Computed values

| Crystal | Symmetry | Method | Result | measured |
|---|---|---|---|---|
| monoclinic C₁₂H₁₀CuN₄O₄ | P2₁/c | DFT-HSE06 | maximum absolute local magnetic moment on Cu (atomic-sphere integration) 0.73 Bohr magnetons | - |
| KUTiO5 | C2/c | DFT-HSE06 | maximum absolute local magnetic moment on U (atomic-sphere integration) 0.88 Bohr magnetons | - |
| orthorhombic FeO₄W | Pbcn | DFT-HSE06 | maximum absolute local magnetic moment on Fe (atomic-sphere integration) 3.47 Bohr magnetons | FeO4W (P2/c): ordered moment = 4.75 μB (for Fe, at 30 K, by neutron diffraction, on a powder) |
| monoclinic Cl₆Fe₂Li | C2 | DFT-HSE06 | maximum absolute local magnetic moment on Fe (atomic-sphere integration) 3.92 Bohr magnetons; maximum absolute local magnetic moment on Cl (atomic-sphere integration) 0.16 Bohr magnetons | - |
| tetragonal Cl₂CuF₄Rb₂ | I4/mmm | DFT-HSE06 | maximum absolute local magnetic moment on Cu (atomic-sphere integration) 0.78 Bohr magnetons | - |
| CsCdCo2Br8 | R-3 | DFT-HSE06 | maximum absolute local magnetic moment on Co (atomic-sphere integration) 2.69 Bohr magnetons; maximum absolute local magnetic moment on Br (atomic-sphere integration) 0.19 Bohr magnetons | - |
| monoclinic Ag₂F₇Ti | C2/c | DFT-HSE06 | maximum absolute local magnetic moment on Ag (atomic-sphere integration) 0.32 Bohr magnetons; maximum absolute local magnetic moment on F (atomic-sphere integration) 0.17 Bohr magnetons | - |
| triclinic F₁₂MnP₂ | P-1 | DFT-HSE06 | maximum absolute local magnetic moment on Mn (atomic-sphere integration) 4.32 Bohr magnetons | - |
| rhombohedral Cl₈CoLi₃Na₃ | R-3m | DFT-HSE06 | maximum absolute local magnetic moment on Co (atomic-sphere integration) 2.70 Bohr magnetons | - |
| monoclinic CoI₆Np | C2/m | DFT-HSE06 | maximum absolute local magnetic moment on Np (atomic-sphere integration) 3.13 Bohr magnetons; maximum absolute local magnetic moment on Co (atomic-sphere integration) 2.64 Bohr magnetons | - |
| Ra3Ta2VO9 | P-3m1 | DFT-HSE06 | maximum absolute local magnetic moment on V (atomic-sphere integration) 2.22 Bohr magnetons | - |
| monoclinic CdF₆LiNa₂ | P2₁/c | DFT-HSE06 | maximum absolute local magnetic moment on Cd (atomic-sphere integration) 0.23 Bohr magnetons; maximum absolute local magnetic moment on F (atomic-sphere integration) 0.21 Bohr magnetons | - |
| trigonal Ir₂MgO₉Sr₃ | P-3m1 | DFT-HSE06 | maximum absolute local magnetic moment on Ir (atomic-sphere integration) 0.86 Bohr magnetons; maximum absolute local magnetic moment on O (atomic-sphere integration) 0.21 Bohr magnetons | - |
| Sr2OsO5(OH) | P1 | DFT-HSE06 | maximum absolute local magnetic moment on Os (atomic-sphere integration) 0.38 Bohr magnetons; maximum absolute local magnetic moment on O (atomic-sphere integration) 0.12 Bohr magnetons | - |
| cubic Cr₄FeLiO₈ | F-43m | DFT-HSE06 | maximum absolute local magnetic moment on Fe (atomic-sphere integration) 3.87 Bohr magnetons; maximum absolute local magnetic moment on Cr (atomic-sphere integration) 2.42 Bohr magnetons; maximum absolute local magnetic moment on O (atomic-sphere integration) 0.13 Bohr magnetons | Cr4FeLiO8 (tetragonal, conical magnetic state, I-4m2): ordered moment = 4.2 μB (powder, for Fe, neutron diffraction) |
| Rb2TlCu2F7 | I4/mmm | DFT-HSE06 | maximum absolute local magnetic moment on Cu (atomic-sphere integration) 0.84 Bohr magnetons | - |
| rhombohedral Ag₂F₃ | R-3c | DFT-HSE06 | maximum absolute local magnetic moment on Ag (atomic-sphere integration) 0.32 Bohr magnetons; maximum absolute local magnetic moment on F (atomic-sphere integration) 0.13 Bohr magnetons | - |
| trigonal AsCoNiO₆ | P-31c | DFT-HSE06 | maximum absolute local magnetic moment on Ni (atomic-sphere integration) 1.87 Bohr magnetons; maximum absolute local magnetic moment on Co (atomic-sphere integration) 0.84 Bohr magnetons; maximum absolute local magnetic moment on O (atomic-sphere integration) 0.19 Bohr magnetons | - |
| monoclinic AgCl₄Hg | P2₁/c | DFT-HSE06 | maximum absolute local magnetic moment on Ag (atomic-sphere integration) 0.41 Bohr magnetons; maximum absolute local magnetic moment on Cl (atomic-sphere integration) 0.25 Bohr magnetons | - |
| monoclinic CoCs₆O₅Zn | Cm | DFT-HSE06 | maximum absolute local magnetic moment on Co (atomic-sphere integration) 2.40 Bohr magnetons; maximum absolute local magnetic moment on O (atomic-sphere integration) 0.16 Bohr magnetons | - |
| triclinic BrCoO₄Tc | P-1 | DFT-HSE06 | maximum absolute local magnetic moment on Co (atomic-sphere integration) 2.57 Bohr magnetons | - |
| monoclinic MgNb₃O₈ | Cm | DFT-HSE06 | maximum absolute local magnetic moment on Nb (atomic-sphere integration) 0.29 Bohr magnetons | - |
| monoclinic AgFeO₇P₂ | P2₁/c | DFT-HSE06 | maximum absolute local magnetic moment on Fe (atomic-sphere integration) 4.09 Bohr magnetons | - |
| triclinic AgCl₈Mn₂ | P-1 | DFT-HSE06 | maximum absolute local magnetic moment on Mn (atomic-sphere integration) 3.64 Bohr magnetons; maximum absolute local magnetic moment on Ag (atomic-sphere integration) 0.39 Bohr magnetons; maximum absolute local magnetic moment on Cl (atomic-sphere integration) 0.10 Bohr magnetons | - |